PBEsol run on MoNbTa in P3m1 finished: bulk modulus = 218 GPa; vs experimental value: MoNbTa (bcc, Im-3m): bulk modulus = 174 GPa (polycrystal, as laser-clad deposit, some gas porosity)
PBEsol run on δ-WN finished: bulk modulus = 409 GPa; vs experimental value: bulk modulus = 383 GPa